Calculated properties

## lithium magnesium zinc nitride Li$_{2}$MgZnN$_{2}$ (R3m), +4.5% shear, axes [11$\bar{2}$0] and [1$\bar{1}$00]
HSE06 results
calculated band gap E$_{g}$: 2.6 eV

## intermetallic MgCuAl (I4mm)
SCAN results
volume: 15 Å3/atom

## hafnium silicide Hf$_{3}$Si$_{2}$ (P4/mbm)
MS-PBEl results
density of states within about 0.2 eV of the Fermi energy: 0.698 states/eV per atom

## yttrium scandium germanide YScGe (P4/nmm)
HSE06 results
C$_{33}$: 180.0 GPa
C$_{44}$: 57.41 GPa
isotropic Poisson ratio (VRH): 0.192
longitudinal wave speed c$_{L}$ in a polycrystal: 5.678 km/s
transverse sound velocity v$_{t}$ of the polycrystalline aggregate: 3.506 km/s
Debye temperature Θ$_{D}$ from the average sound velocity: 403.6 K

## AgAlS2 (Pna21), at 4 GPa
PBEsol results
remark: without LO-TO splitting
maximum zone-center phonon frequency (no LO-TO splitting): 479 cm⁻¹

## iron silicide FeSi (P6/mmm), in the unit cell of FeGe
LDA results
density of states within about 0.2 eV of the Fermi energy: 0.827 states/eV per atom
spin polarization around the Fermi energy: -64.06 %
maximum site-projected spin moment: 1.176 Bohr magnetons

## Pb$_{2}$Se$_{3}$S (R$\bar{3}$m)
PBEsol results
E$_{f}$: 0.0 eV/atom

## lithium copper gallium selenide LiCuGa$_{2}$Se$_{4}$ (I$\bar{4}$)
PBEsol results
volume: 22 Å3/atom

## InGa5Sb6 (P31m)
r²SCAN results
frequency of the lowest Γ-point optical mode (negative values denote imaginary frequencies): 39.50 cm⁻¹
lattice thermal conductivity (κ$_{xx}$ + κ$_{yy}$ + κ$_{zz}$)/3 at room temperature: 17.48 W/mK
κ$_{ph}$(300 K) perpendicular to the c axis: 17.33 W/mK
c-axis component of the lattice thermal conductivity tensor at room temperature: 17.77 W/mK
directionally averaged lattice thermal conductivity at room temperature without isotope scattering: 17.70 W/mK

## B$_{2}$NP (P$\bar{4}$m2), ε = +2% along [001], all other strain components zero
r²SCAN results
strain energy: 5.362 meV/atom
σ (uniaxial, tension positive): 10.19 GPa

## calcium platinum gallium oxide Ca$_{2}$PtGaO$_{6}$ (R$\bar{3}$), pressurized to 16 GPa
r²SCAN results
a-axis lattice constant: 5.382 Å
lattice parameter c: 12.49 Å
mass per unit volume: 7.009 g/cm^3
average nearest-neighbour interatomic distance: 1.977 Å
shortest center-to-vertex distance in the Ga coordination polyhedron: 1.909 Å
longest center-to-vertex distance in the Ga coordination polyhedron: 1.909 Å

## scandium tin oxide Sc$_{4}$SnO$_{8}$ (C2/m), in the unit cell of Sc$_{4}$GeO$_{8}$
HSE06 results
calculated band gap E$_{g}$: 5.9 eV

## lanthanum carbide La$_{3}$C (R$\bar{3}$m)
r²SCAN results
E$_{f}$: -0.1 eV/atom

## TiTa$_{2}$CN$_{2}$ (P3m1), in the unit cell of TiW$_{2}$CN$_{2}$
optB86b-vdW results
net spin moment: 0.1 Bohr magnetons per atom

## Sb$_{2}$Se$_{2}$Te (R$\bar{3}$m), +1.5% shear, axes [11$\bar{2}$0] and [0001]
LDA results
remark: without LO-TO splitting
maximum zone-center phonon frequency (no LO-TO splitting): 191 cm⁻¹

## B19 MoRh (Pmma)
BEEF-vdW results
density of states within about 0.2 eV of the Fermi energy: 0.856 states/eV per atom
mean Fermi velocity ⟨v$_{F}$⟩: 4.795 10⁵ m/s

## intermetallic Rh$_{2}$Ni (Immm)
r²SCAN results
a-axis lattice constant: 2.675 Å
lattice parameter b: 3.648 Å
lattice parameter c: 7.840 Å
mass per unit volume: 11.48 g/cm^3
average nearest-neighbour interatomic distance: 2.582 Å

## intermetallic MoCo$_{2}$Au$_{2}$ (P$\bar{3}$m1)
OFR2 results
density of states within about 0.2 eV of the Fermi energy: 0.868 states/eV per atom
spin polarization around the Fermi energy: -29.14 %
maximum site-projected spin moment: 1.398 Bohr magnetons

## zirconium palladium oxide ZrPd$_{2}$O$_{6}$ (P$\bar{3}$1m), -1% uniaxial strain parallel to [1$\bar{1}$00]
HSE06 results
remark: doubtful: the k-points may have missed a band edge, or a crossing of bands
calculated band gap E$_{g}$: 2.7 eV

## hafnium zirconium carbide Hf$_{3}$ZrC$_{4}$ (I4/mmm)
PBEsol results
volume: 12 Å3/atom

## AgSeF$_{6}$ (Fm$\bar{3}$m)
PBEsol results
density of states within about 0.2 eV of the Fermi energy: 0.149 states/eV per atom
G$_{VRH}$: 13.63 GPa
Young's modulus (Voigt–Reuss–Hill average): 37.57 GPa
C$_{11}$: 104.4 GPa
C$_{12}$: 25.13 GPa
C$_{44}$: 5.36 GPa

## TmBi$_{2}$O$_{4}$Br (P4/mmm), +0.75% (001) biaxial strain
MACE-MPA-0 (machine-learned potential) results
volume: 18 Å3/atom
measured: unstrained TmBi2O4Br (P4/mmm): volume 16.95 Å³/atom (diffraction)

## intermetallic Zr$_{3}$In$_{2}$Al (P4/mmm)
LDA results
E$_{f}$: -0.4 eV/atom

## L21 VRu$_{2}$Si, pressurized to 7.5 GPa
LDA results
remark: not the ground state
net spin moment: 0.1 Bohr magnetons per atom

## Cd$_{5}$MgS$_{4}$Te$_{2}$ (P3m1)
MS0 results
E$_{f}$: -0.7 eV/atom

## Na$_{2}$YBiTe$_{3}$Se (Pm), -2% (010) biaxial strain
HSE06 results
calculated lowest direct band-gap energy E$_{dir}$: 2.233 eV

## monoclinic Cu$_{2}$GeS$_{3}$
PBEsol results
volume: 18 Å3/atom

## zirconium molybdenum nitride ZrMo$_{2}$N$_{3}$ (P4/nmm)
mBEEF results
density of states within about 0.4 eV of the Fermi energy: 0.506 states/eV per atom

## intermetallic PdZn$_{3}$ (I4/mmm)
PBEsol results
basal-plane ρλ: 9.249 10⁻¹⁶ Ω m²
c-axis resistivity scaling figure of merit (ρ$_{0λ}$): 17.08 10⁻¹⁶ Ω m²

## ThSiSe (I4/mmm)
HSE06 results
density of states within about 0.4 eV of the Fermi energy: 0.126 states/eV per atom

## NbNi2Si2 (I4/mmm)
OFR2 results
volume: 13 Å3/atom

## SrMgZn2 (R-3m)
HSE06 results
frequency of the lowest Γ-point optical mode (negative values denote imaginary frequencies): 73.48 cm⁻¹